DFT results

Q: What does r2SCAN0 give for K2LiScF6 (space group P4/mmm)?
A: The magnetic moment is 0.00 μB per atom.

Q: What does PBE give for Pd3Ga (space group Pnma)?
A: The bulk modulus is 151 GPa.

Q: What does r2SCAN+U give for YbCrTeO6 (space group P-42_1m)?
A: The computed least direct gap is 0.66 eV.

Task: estimate the r2SCAN result for Cs2NaScH6 (space group Fm-3m).
Answer: density 3.09 g/cm³, energy above competing phases 21 meV/atom and cohesive energy 2.43 eV/atom

Task: estimate the HSE06 result for KWF7 (space group Fmm2).
Answer: computed least direct gap 5.42 eV

Task: estimate the r2SCAN result for CsY2F7 (space group Cmmm).
Answer: density 4.16 g/cm³, energy above competing phases 10 meV/atom and cohesive energy 5.70 eV/atom

Task: estimate the r2SCAN+rVV10 result for Ac2PbBiSb3 (space group P-4m2).
Answer: magnetic moment 0.00 μB per atom

Task: estimate the r2SCAN result for K2ZnSiTe4 (space group I-4).
Answer: magnetic moment 0.00 μB per atom

Experimentally, CrCl3 (R-3) has an ordered moment of 2.86 μB (single crystal, for Cr, 5.5 K, single-crystal neutron diffraction) and a saturation magnetisation of 0.39 T (BiI3 type).
Q: What does r2SCAN give for rhombohedral CrCl3 (space group R-3) (remark: the magnetic order is undecided)?
A: The largest atomic moment is 2.71 μB, the magnetisation is 0.37 T and the lead of parallel spins over the best other order is 0.0 meV per magnetic atom.

Q: What does r2SCAN give for RbTiSe2 (space group R-3m)?
A: The largest atomic moment is 0.86 μB, the magnetisation is 0.00 T, the size of the spin polarisation at Fermi level is 0.0 % and the lead of parallel spins over the best other order is -14 meV per magnetic atom.

Q: What does r2SCAN give for Na2RhGeO6 (space group R3)?
A: The density is 4.48 g/cm³, the energy above competing phases is 104 meV/atom and the cohesive energy is 4.21 eV/atom.

Q: What does r2SCAN+rVV10 give for MoNBr2 (space group Ama2) (remark: the magnetic order is undecided)?
A: The magnetic moment is 0.25 μB per atom.